Formula; Space group; System; Method; Theoretical smallest direct gap [eV]; measured
Pt4SSe7; Pm; sheet, 1 layer; DFT (r2SCAN); 1.727; -
MoSSe; Cm, #8; free-standing 2D crystal, 5 layers thick; HSE06@PBE; 1.705; -
BeZnO2 (110); I-42d, #122; thickness t = 9.0 Å; DFT (LDA); 2.852; -
ScAl5N6; C2/m, #12; -; hybrid DFT (HSE06); 4.589; -
PbSiC2; P63mc; (11-20) surface, 6.8 Å film; HSE06@PBE; 0.943; -
PbSe; -; (110)-oriented film, thickness ≈ 13 Å, Ge substituted for the outermost Pb; HSE06@PBE; 1.033; -
zincblende InP (110); -; thickness t = 10.5 Å; HSE06@PBE; 1.657; bulk InP (cubic (-43m), F-43m): band gap 1.35 eV
Mg2CdHgTe4; Cm; -; HSE06@PBE; 1.612; -
GeSi3H; -; free-standing 2D crystal, Br substituted for the outermost H atoms; HSE06@PBE; 1.180; -
B2 KCl (110); -; thickness t = 16.3 Å; DFT (PBEsol); 4.226; bulk KCl (NaCl structure, Fm-3m): band gap 8.48 eV
MgGeN2 (11-20); P3m1, #156; thickness t = 4.9 Å; r2SCAN+D3(BJ); 1.222; MgGeN2 (Pna21): band gap 4.28 eV (film, optical transmittance)
ThCl4; I41/amd; (110) surface, 9.0 Å film; HSE03; 5.204; -
3C-SiC (110); -; 10.8 Å film with H-terminated surfaces; hybrid DFT (HSE06); 2.849; bulk SiC (3C, F-43m): smallest direct gap 6.0 eV (298 K)
SnSSe; P3m1, #156; free-standing 2D crystal, 2 layers thick; HSE06@PBE; 1.844; -
wurtzite HgSe (11-20); -; thickness t = 6.5 Å; DFT (PBE); 1.085; bulk HgSe (F-43m): band gap 0.0 eV (zero-gap material)
In6Se5S; Cm; sheet, 2 layers; HSE06@PBE; 1.754; -
Sc2AlN3 (001); I4/mmm, #139; thickness t = 19.6 Å; DFT (PBE); 0.172; -
LuTlAsCl; R3m, #160; free-standing 2D crystal, 1-layer-thick film; PBEsol+D3(BJ); 2.369; -
SnO2; P3121; (0001) surface, 8.3 Å film; PBE+D3(BJ); 1.855; bulk SnO2 (tetragonal, P42/mnm): band gap 3.6 eV
HfZrO4; P21; (100) surface, 5.0 Å film; DFT (PBEsol); 3.580; -
NaBiS2; R-3m; -; DFT (r2SCAN); 1.949; NaBiS2 (alloy, Fm-3m): band gap 1.4 eV (nanostructure, optical absorption)
chalcopyrite CuAlSe2; I-42d; (110) surface, 6.0 Å film; r2SCAN0; 2.660; bulk CuAlSe2 (chalcopyrite, I-42d): band gap 2.67 eV
GaAlAsP; Cm, #8; -; HSE06@PBE; 2.373; -
Ga2AlNP2; Imm2, #44; -; DFT (r2SCAN); 0.743; -